Q: What does HSE06@PBE give for trigonal Ga3AlN4 (P3m1) ((10-10) biaxial strain, ε = +1%)?
A: The calculated E_gap is 3.45 eV.
In the lab, Al0.25Ga0.75N (alloy, amorphous) shows an optical gap of 4.1 eV (film, from transmission cutoff near 300 nm, UV-visible transmission).

Task: estimate the PBE result for hexagonal ZrSi (P63/mmc) ((0001) biaxial strain, ε = +0.8%).
Answer: calculated E_gap 0.00 eV
Measurements on unstrained ZrSi (phase not stated) find a band gap of 0 eV (metallic, no gap).

Task: estimate the PBE result for hexagonal Ru6BSi2 (P-62m).
Answer: calculated E_gap 0.00 eV

Q: What does PBEsol give for orthorhombic B3NP2 (Imm2) ((100) biaxial strain, ε = +2%)?
A: The calculated E_gap is 0.48 eV.

Q: What does LDA give for InAl3C3 (P-6m2) (+1% uniaxial strain along [0001])?
A: The calculated E_gap is 0.00 eV.

Q: What does mBJ give for half-Heusler LiZnP?
A: The calculated E_gap is 2.04 eV.
As measured, it has a band gap of 2.04 eV (optical measurement at room temperature).

Task: estimate the HSE06 result for trigonal In2GaAs3 (P3m1).
Answer: calculated E_gap 0.38 eV

Task: estimate the PBE0 result for PbCl2-type ThO2.
Answer: calculated E_gap 5.83 eV
Experimentally, ThO2 (Fm-3m) has a band gap of 5.5 eV (approximate).

Task: estimate the GW (G0W0 from LDA) result for trigonal WMoS3Se (P3m1) ((0001) biaxial strain, ε = -1.6%) (remark: doubtful).
Answer: calculated E_gap 1.38 eV

Q: What does WC give for monoclinic WHf3O8 (P2/m) (keeping the WRu3O8 lattice)?
A: The calculated E_gap is 0.00 eV.

Task: estimate the WC result for NiAuSn8 (C222).
Answer: calculated E_gap 0.00 eV

Task: estimate the PBEsol result for rhombohedral LiZn3SbO6 (R-3c).
Answer: calculated E_gap 1.53 eV

Q: What does PBE0 give for rock-salt GaN (Fm-3m)?
A: The calculated E_gap is 2.22 eV.
When GaN (wurtzite, P63mc) is measured, the band gap is 3.45 eV (298 K).

Task: estimate the LDA+U result for tetragonal Cr2OSe (P-4m2) (ferromagnetic order).
Answer: calculated E_gap 0.00 eV

Q: What does HSE06 give for KCuO (C2/c) (at 2.5 GPa)?
A: The calculated E_gap is 3.05 eV.

Q: What does PBE give for orthorhombic ZnGePAs (I212121) (keeping the ZnSnPAs lattice)?
A: The calculated E_gap is 0.00 eV.

Task: estimate the PBE result for monoclinic NbGaBi (Cc).
Answer: calculated E_gap 0.00 eV

Task: estimate the PBE result for a 2D sheet of Sb2STe2 (in-plane ε_xx = ε_yy = -2.4%).
Answer: calculated E_gap 0.86 eV

Task: estimate the HSE06@PBE result for InGa2P3 (Imm2) (-1% biaxial strain in the (001) plane).
Answer: calculated E_gap 2.11 eV

Q: What does PBE+U give for tetragonal SrCaZr2O6 (P4/mmm)?
A: The calculated E_gap is 3.22 eV.

Task: estimate the revPBE result for monoclinic K2N2O3S3 (Pm).
Answer: calculated E_gap 1.15 eV

Q: What does LAK give for trigonal In3GaP4 (P3m1) (under uniaxial strain of +2% in the [1-100] direction, other dimensions fixed)?
A: The calculated E_gap is 1.01 eV.
Experimentally, In0.75Ga0.25P (P63mc) has a band gap of 1.6 eV (nanostructure, 10 K, photoluminescence assigned to band-to-band emission).

Task: estimate the r2SCAN result for orthorhombic HfSn3S8 (Cmmm) (P = 1.5 GPa).
Answer: calculated E_gap 0.00 eV

Task: estimate the RPBE result for orthorhombic GeSiO4 (Cmmm).
Answer: calculated E_gap 2.91 eV

Q: What does r2SCAN give for AlTaO4 (P-4m2) (on the lattice of ScTaO4)?
A: The calculated E_gap is 2.95 eV.

Task: estimate the MS2 result for In2GaAlO6 (Cm).
Answer: calculated E_gap 1.65 eV

Task: estimate the PBEsol result for rhombohedral Co3Sn2 (R-3m) ((0001) biaxial strain, ε = +1.5%).
Answer: calculated E_gap 0.00 eV

Q: What does PBE+D3(BJ) give for monoclinic Sb4As3I3 (Cm) (under uniaxial strain of +4.5% in the [001] direction, other dimensions fixed)?
A: The calculated E_gap is 0.00 eV.

Q: What does GW (G0W0 from PBE) give for cubic SrSnO3 (P = 5 GPa)?
A: The calculated E_gap is 3.37 eV.
Experiment gives SrSnO3 (Pnma) an optical gap of 3.88 eV (298 K, direct allowed, undoped sample, UV-visible absorption).

Task: estimate the HSE06@PBE result for monoclinic In6TeSSe4 (Cm).
Answer: calculated E_gap 1.15 eV

Task: estimate the HSE06@PBE result for Sn2GeSiO8 (Pmmm).
Answer: calculated E_gap 2.72 eV

Q: What does PBEsol give for Cd3Se2Te (Cmc21) (-1.2% uniaxial strain along [100])?
A: The calculated E_gap is 0.54 eV.